PbFCl-type yttrium oxychloride was studied in r2SCAN+D4, where its enthalpy of formation equals -3.49 eV per atom. As measured, it has a formation enthalpy of -1005 kJ/mol (powder, 298 K, solution calorimetry in 4 N HCl).